Calculated properties

When rhombohedral MgSiN2 in R3m, no. 160 (+3% biaxial strain parallel to (0001)) is calculated with SevenNet-0 (machine-learned potential) (remark: without LO-TO splitting), the highest zone-center phonon is 1038 cm⁻¹. Measurements on unstrained MgSiN2 (wurtzite-derived orthorhombic, Pna21) find a highest zone-centre phonon of 1026 cm⁻¹ (powder, Raman).
When In3Ga3P4Sb2 in P3m1 (on the lattice of In3Ga3As4Sb2) is calculated with DFT-PBE, the computed band gap is 0.0 eV.
We ran DFT-r2SCAN on natrotantite (Na2Ta4O11) and found that its hole mass (harmonic mean over directions) is 1.573 m_e.
We ran revTPSS on 2H-SiC in P63mc and found that its electron effective mass is 0.35 electron masses. Experiment gives SiC (phase not stated) an electron mass of 0.6 m_e.
We ran DFT-PBEsol on rhombohedral InGa2AlO6 in R3, no. 146 (uniaxial strain ∥ [0001]: +1.5%, transverse dimensions constant) and found that its electron effective mass is 0.24 electron masses.
When hexagonal Sc6BiSb in P-6m2, no. 187 is calculated with PET-OMat-S (machine-learned potential), the volume is 23 Å³ per atom.
We ran vdW-DF2 on trigonal AlScN2 in P3m1, no. 156 and found that its hole mass (harmonic mean over directions) is 0.480 m_e.
We ran DFT (LDA) on hexagonal PdSn in P63/mmc, no. 194 and found that its density of states within about 0.2 eV of the Fermi level is 0.498 states/eV per atom and its mean Fermi velocity is 7.650 10⁵ m/s.
We ran DFT (LDA) on cubic Hf3ZrO8 in Pm-3m, no. 221 and found that its electron effective mass is 0.83 electron masses.
When orthorhombic TiNb4VN6 in Pmm2, no. 25 (at 12 GPa) is calculated with PET-OMAD-S (machine-learned potential), the volume is 10 Å³ per atom.
When rhombohedral SnGe5N8 in R-3m, no. 166 (under biaxial strain of -2.4% in the (11-20) plane, other dimensions fixed) is calculated with DFT-PBEsol, the electron effective mass is 0.31 electron masses.
When HgZnSSe in R3m is calculated with PET-OMat-S (machine-learned potential), the volume is 25 Å³ per atom.
We ran LDA (VWN) on orthorhombic Pd3NiSi8 in Pmmm, no. 47 and found that its density of states within about 0.4 eV of the Fermi level is 0.326 states/eV per atom.
When trigonal Hf3ZrNb2N6 in P3m1, no. 156 (-3% biaxial strain parallel to (0001)) is calculated with DFT-PBE, the volume is 11 Å³ per atom.
We ran DFT-PBEsol on orthorhombic Li3TaO4 in Pmn21, no. 31 and found that its computed band gap is 5.2 eV. As measured, Li3TaO4 (alloy, Fm-3m) has a band gap of 4.65 eV.
We ran DFT-PBE on tetragonal Ga2O2Se in I4/mmm, no. 139 (remark: without LO-TO splitting) and found that its highest zone-center phonon is 614 cm⁻¹.
We ran DFT-r2SCAN on Mn5FeSn2 in Amm2 (on the lattice of Mn5FeGe2) and found that its mean distance to the nearest neighbour is 2.611 Å and its mean distance from the Sn site to its 12 nearest neighbours is 2.717 Å.
We ran DFT-PBE on trigonal Ca2NF in P-3m1, no. 164 (remark: doubtful) and found that its hole mass (harmonic mean over directions) is 5.557 m_e.
We ran DFT-PBEsol on orthorhombic AlTaO4 in Cmmm, no. 65 and found that its volume is 10 Å³ per atom. Experimentally, AlTaO4 (C2/m) has a volume of 11.73 Å³/atom (diffraction).
When arsenolite (As2O3) is calculated with DFT (LDA), the volume is 15 Å³ per atom. As measured, it has a volume of 16.97 Å³/atom (295 K, diffraction).
We ran DFT-r2SCAN on orthorhombic Hf2SnGeO8 in Immm, no. 71 (+1% biaxial strain parallel to (100)) and found that its energy relative to the unstrained cell is 2.716 meV/atom and its mean in-plane stress, positive in tension is 3.690 GPa.
When trigonal SrSiP2 in P3m1, no. 156 is calculated with r2SCAN+rVV10 (remark: doubtful), the density of states within about 0.2 eV of the Fermi level is 0.110 states/eV per atom.
When orthorhombic SnSiO4 in Cmmm, no. 65 is calculated with DFT-HSE06, the computed smallest direct gap is 3.780 eV.
When orthorhombic Ta2NbAl9 in Fmmm, no. 69 (-0.8% uniaxial strain parallel to [001]) is calculated with DFT-PBE, the volume is 16 Å³ per atom.